crystal  symmetry  case  functional  calculated VBM–CBM gap [eV]  observed
ilmenite-type MnNiO$_3$  R-3, rhombohedral  -  MGGAC  2.2  MnNiO3 (rhombohedral, R-3): band gap = 2.2 eV (nanostructure, UV-visible absorption)
FeRh3AlGa  I4/mmm  -  PBEsol+DMFT  0.0  -
GaAlN$_2$  R3m, rhombohedral  +2.4% biaxial strain parallel to (0001)  DFT-HSE06  3.6  -
La2Ag  I4/mmm  -  DFT-HSE06  0.0  -
YTe (yttrium monotelluride)  P4/nmm, tetragonal  in the ScTe lattice  HISS  0.0  unstrained YTe (Fm-3m): band gap = 0 eV (a metal, no gap)
Ga$_3$Al$_2$AsSb$_4$  Imm2, orthorhombic  -0.75% [010] uniaxial strain  HSEsol  0.9  -
Ti$_2$FeIr$_2$PdAl$_2$  P-4m2, tetragonal  -  HSE12s  0.0  -
Na$_2$AuPO$_4$  I-42m, tetragonal  in the Na$_2$AgPO$_4$ lattice  DFT-HSE06  2.0  -